{"compound": "monoclinic MgBe2Te3(010) surface", "space_group": "Cc, #9", "system": "18.9 Å thin film", "method": "HSE06", "computed bandgap [eV]": 2.73}
{"compound": "hexagonal K2Mo3As3", "space_group": "P-6m2, #187", "method": "r2SCAN", "lattice constant a [Å]": 10.18, "lattice parameter c [Å]": 4.435}
{"compound": "orthorhombic BaTeI(010) surface", "space_group": "Immm, #71", "system": "9.7 Å thin film", "method": "PBEsol", "surface energy γ [J/m²]": 0.14}
{"compound": "monoclinic BaCu2Ge", "space_group": "C2/m, #12", "method": "SevenNet-l3i5 (machine-learned potential)", "Hill-averaged shear modulus GH [GPa]": 19.74, "VRH Young's modulus [GPa]": 52.81, "C11 [GPa]": 116.6, "C12 [GPa]": 44.11, "C13 [GPa]": 32.21, "C33 [GPa]": 63.41}
{"compound": "cubic Y2ZnAl(110) surface", "space_group": "Fm-3m, #225", "system": "12.6 Å thin film", "method": "PBEsol", "work function φ [eV]": 3.71}
{"compound": "tetragonal La2RuIrP2O2", "space_group": "P-4m2, #115", "system": "neutral nitrogen interstitial defect (N_i), 32-atom supercell", "method": "optB88-vdW", "density of states within about 0.4 eV of the Fermi energy [states/eV per atom]": 0.142}
{"compound": "Sc3RuAg2", "space_group": "P4/mmm", "system": "neutral Sc vacancy (14-fold site), 24-atom cell", "method": "r2SCAN", "mean radial displacement of the defect's first coordination shell (positive outward) [Å]": -0.026, "largest displacement of a host atom [Å]": 0.083}
{"compound": "CaPtAs", "space_group": "P-6m2", "system": "(11-20) surface, 4.2 Å film", "method": "HSE06", "work function φ [eV]": 3.99}
{"compound": "orthorhombic NbVMo3(110) surface", "space_group": "Cmcm, #63", "system": "8.5 Å thin film", "method": "SG4", "computed bandgap [eV]": 0.00}
{"compound": "tetragonal CuZrP2", "space_group": "P4/nmm, #129", "method": "PBEsol", "formation enthalpy [eV atom⁻¹]": -0.87}
{"compound": "SrCaU2O8", "space_group": "P2/m", "system": "neutral U vacancy (site 1 of 2), 24-atom cell, from the pure elements", "method": "optPBE-vdW", "remark": "doubtful: it includes the strain energy of another functional's geometry", "energy of formation [eV]": 19.19}
{"compound": "AcYTl2Se4", "space_group": "P2/m", "system": "Hg substituting for Tl (site 1 of 2), 1 in 8", "method": "rVV10", "remark": "doubtful: the moment doesn't fit the electron count, so bands are partly filled on this k-mesh", "total spin moment ms of the cell [μ_B]": 0.663, "maximum atom-resolved spin moment [μ_B]": 0.173}
{"compound": "monoclinic Ca2HfBiO6", "space_group": "C2/m, #12", "method": "optPBE-vdW", "remark": "doubtful: the average over energy may be far from the value at the Fermi level itself, and can even change the other way", "density of states within about 0.4 eV of the Fermi energy [states/eV per atom]": 0.216}
{"compound": "tetragonal Pd9CuIn2", "space_group": "P4/mmm, #123", "system": "neutral palladium vacancy defect (VPd) (site 1 of 4), 24-atom supercell", "method": "rVV10", "density of states within about 0.4 eV of the Fermi energy [states/eV per atom]": 0.802}
{"compound": "TiRu3P2", "space_group": "Pmc21", "system": "(110) surface, 9.8 Å film", "method": "PBEsol", "work function φ [eV]": 4.24}
{"compound": "TaSi2", "space_group": "P3212", "system": "Ru substituting for Si, 1 in 18", "method": "HSE06", "density of states within about 0.4 eV of the Fermi energy [states/eV per atom]": 0.295}
{"compound": "tetragonal UPTe", "space_group": "I4/mmm, #139", "method": "r2SCAN", "density of states within about 0.2 eV of the Fermi energy [states/eV per atom]": 0.922, "spin polarisation in the vicinity of the Fermi level [%]": 70.33, "maximum atom-resolved spin moment [μ_B]": 1.971, "measured": "ordered moment = 1.44 μB (for U, at liquid helium temperature, by neutron diffraction)"}
{"compound": "orthorhombic HgZn2S2Te(100) surface", "space_group": "Imm2, #44", "system": "8.0 Å thin film", "method": "PET-MAD-S 1.6 (machine-learned potential)", "surface energy γ [J/m²]": 0.28}
{"compound": "rhombohedral K4PtP2", "space_group": "R-3m, #166", "system": "strontium substituting for potassium (SrK) (6-fold site), substitution level 1/16", "method": "r2SCAN", "remark": "doubtful: a missing or small moment may come from starting with too little spin, or none", "density of states within about 0.4 eV of the Fermi energy [states/eV per atom]": 0.639}
{"compound": "Ti2NbGe6", "system": "film with its surfaces parallel to the (001) planes, film thickness ca. 14 Å, {0001} surface in the underlying hexagonal setting, Zr substitution at the outermost Ti positions", "method": "PBEsol", "nearest-neighbor distance averaged over all atoms [Å]": 2.674, "thickness between the outermost atoms [Å]": 11.51, "shortest interatomic distance between a substituted site and the remainder of the film [Å]": 2.748}
{"compound": "triclinic CdHg5S2Se4", "space_group": "P1, #1", "method": "Stillinger-Weber (force field)", "bulk modulus B [GPa]": 56}
{"compound": "tetragonal ZrNi4P2(001) surface", "space_group": "P42/mnm, #136", "system": "7.1 Å thin film", "method": "HSE06", "work function φ [eV]": 4.57}
{"compound": "orthorhombic SrO3(100) surface", "space_group": "Aea2, #41", "system": "11.7 Å thin film", "method": "HSE06", "computed bandgap [eV]": 4.34}
{"compound": "trigonal CsSrBiBr6", "space_group": "P312, #149", "system": "neutral bismuth-on-bromine antisite defect (BiBr), 27-atom supercell", "method": "DD-r2SCANH", "computed max. energy gap near EF [eV]": 3.563, "computed E_gap (HOMO-LUMO) [eV]": 3.563, "total spin moment ms of the cell [μ_B]": 2, "maximum atom-resolved spin moment [μ_B]": 1.030}
{"compound": "trigonal Ti6Al2N", "space_group": "P-3m1, #164", "system": "zinc substituting for aluminum (ZnAl), substitution level 1/6", "method": "r2SCAN", "ΔE_sub [eV]": 0.71}
{"compound": "Zr5Te6", "space_group": "P-3m1", "system": "Ru substituting for Zr (site 1 of 4), 1 in 15", "method": "PET-OMat-S (machine-learned potential)", "ΔE_sub [eV]": 3.06}
{"compound": "SiSn", "space_group": "Pnnm", "system": "(010) surface, 12.7 Å film, hydrogen-capped", "method": "mBEEF", "computed bandgap [eV]": 1.27}
{"compound": "Y8SbTe4Se3", "space_group": "R-3m", "system": "Br substituting for Te (site 1 of 2), 1 in 8", "method": "r2SCAN+SOC", "density of states within about 0.4 eV of the Fermi energy [states/eV per atom]": 0.455}
{"compound": "monoclinic titanium trisulfide", "space_group": "P21/m, #11", "system": "iodine substituting for sulfur (IS) (site 1 of 3), 8.33% I-doped", "method": "r2SCAN+D3(BJ)", "lattice constant a [Å]": 5.015, "b-axis lattice constant [Å]": 3.409, "lattice parameter c [Å]": 9.110, "⟨dNN⟩ at the dopant site [Å]": 2.612, "atomic volume change ΔΩ/Ω0 [%]": 5.038}
{"compound": "tetragonal Mg3La4Ag", "space_group": "P4/mmm, #123", "method": "OFR2", "density of states within about 0.4 eV of the Fermi energy [states/eV per atom]": 1.065}
{"compound": "ZrPt6Ag", "space_group": "P4/mmm", "system": "neutral Pt vacancy (next to 2 Ag, 8 Pt and 2 Zr), 32-atom cell, from the pure elements", "method": "HSE06", "remark": "doubtful: it includes the strain energy of another functional's geometry", "energy of formation [eV]": 1.76}
{"compound": "Ti4ZnN2", "space_group": "Cmcm", "method": "r2SCAN", "density of states within about 0.4 eV of the Fermi energy [states/eV per atom]": 0.434}